monoclinic SnPb5S2Te4 in Cm
functional: HSE
calculated band gap: 0.99 eV

monoclinic SbSBr (antimony sulfobromide) in C2/m, at 8 GPa
functional: DD-r²SCANH
calculated band gap: 1.85 eV
measured: SbSBr (Pnma) at ambient pressure: band gap = 2.2 eV

trigonal K2InScS4 in P-3m1
functional: HSE
calculated band gap: 3.06 eV

tetragonal Rb2SeF4Br2 in I4/mmm
functional: GGA-PBEsol
calculated band gap: 2.15 eV

rhombohedral ZnCd3O8 in R-3
functional: HSE
calculated band gap: 3.39 eV

orthorhombic Ga5P4Sb in Imm2, biaxial ε∥ = -0.5%, (100) plane
functional: PBEsol+D3
calculated band gap: 0.68 eV

monoclinic CaZnP in C2/m
functional: evGW0@r²SCAN
calculated band gap: 1.38 eV

monoclinic RbTaSCl4 in C2, biaxial ε∥ = +2%, (010) plane
functional: r²SCAN50
calculated band gap: 6.21 eV

SnPbAuBr7 in P1
functional: DD-r²SCANH
calculated band gap: 2.16 eV

monoclinic Ba2Y2O5 in C2/m, uniaxially strained by -1.5% along [100]
functional: optB86b-vdW
calculated band gap: 2.87 eV

Zr2PtS6 in P-3m1, +3% uniaxial strain along [1-100]
functional: MN15
calculated band gap: 2.81 eV

cubic niobium monocarbide, uniaxially strained by +1.5% along [111]
functional: HSE
calculated band gap: 0.00 eV
measured: unstrained NbC (NaCl type, Fm-3m): band gap = 0 eV (a metal, no gap)